DFT results

Crystal, Symmetry, Theory, Result, measured
PbHgF3, I4/mmm, HSE06, calculated smallest valence-to-conduction band separation at the same k-point 3.71 eV, -
La₃CI₆, P1̄, HSE06, calculated smallest valence-to-conduction band separation at the same k-point 1.08 eV; calculated fundamental gap including spin–orbit effects 1.07 eV, -
thallium barium niobium oxide (TlBa₂NbO₆), Fm3̄m, HSE06, calculated smallest valence-to-conduction band separation at the same k-point 4.09 eV; calculated fundamental gap including spin–orbit effects 3.78 eV; volumetric mass density 7.49 g cm⁻³; energy above the convex hull of competing phases -23 meV per atom, -
BeB₂O₄, C2/c, HSE06, calculated smallest valence-to-conduction band separation at the same k-point 8.73 eV, -
ZnTaO₂N, Cc, HSE06, calculated smallest valence-to-conduction band separation at the same k-point 3.87 eV; volumetric mass density 8.69 g cm⁻³; energy above the convex hull of competing phases 85 meV per atom, -
strontium zinc oxysulfide, P6₃mc, r2SCANh, calculated smallest valence-to-conduction band separation at the same k-point 3.83 eV; volumetric mass density 4.36 g cm⁻³; energy above the convex hull of competing phases 5 meV per atom, -
Co3Te2O10, C2/m, r2SCAN+U+rVV10, calculated smallest valence-to-conduction band separation at the same k-point 1.37 eV, -
lead fluorobromide, C2/m, HSE06, calculated smallest valence-to-conduction band separation at the same k-point 4.15 eV, -
rock-salt strontium selenide, -, HSE06, calculated smallest valence-to-conduction band separation at the same k-point 3.70 eV, "smallest direct gap 4.47 eV (single crystal, optical spectra)"
Pb2PdCl6, P21/c, HSE06+D3, calculated smallest valence-to-conduction band separation at the same k-point 3.10 eV; volumetric mass density 5.43 g cm⁻³; energy above the convex hull of competing phases 2 meV per atom, -
Na3As-type sodium phosphide, -, HSE06, calculated smallest valence-to-conduction band separation at the same k-point 1.13 eV, -
BaBeSiO₄, P6₃, HSE06, calculated smallest valence-to-conduction band separation at the same k-point 6.60 eV, -